Computed values

HfZrN2 [P4/mmm] by PET-OMAD-S (machine-learned potential) → formation energy from the elements -2.0 eV atom⁻¹
CuAsO2 [No. 11], at a pressure of 4 GPa by DFT-PBE → ΔH relative to P3m1 -236.9 meV per atom
4H-ZnS [No. 186], +1% (0001) biaxial strain by DFT (LDA) → length of lattice vector a 3.785 Å, c-axis length 12.20 Å, mass density 4.277 g/cc, average nearest-neighbor distance ⟨dNN⟩ 2.302 Å, shortest Zn–X distance (X in the first shell) 2.299 Å, first-shell Zn bond distance (max.) 2.310 Å [expt.: unstrained ZnS (4H, P63mc): a = 3.82, c = 12.48 Å; unstrained ZnS (wurtzite, P63mc): density = 4.09 g/cm³ (natural mineral)]
BaSrTi2O6 [P4/mmm], +0.8% uniaxial strain along [001] by DFT-PBE → theoretical direct band gap 2.007 eV [expt.: BaSrTi2O6 (alloy, Pm-3m): smallest direct gap = 3.96 eV (film, optical transmittance)]